DFT results

Calculations on L10 NiCu with MACE-MPA-0 (machine-learned potential) (remark: without LO-TO splitting) yield a top optical phonon of 251 cm-1.

Experimentally, InAs (P63mc) has a highest zone-centre phonon of 217.2 cm⁻¹ (nanostructure, 78 K, Raman scattering). With PET-OMAD-S (machine-learned potential), we obtain for wurtzite indium arsenide [#186] (remark: without LO-TO splitting) a top optical phonon of 209 cm-1.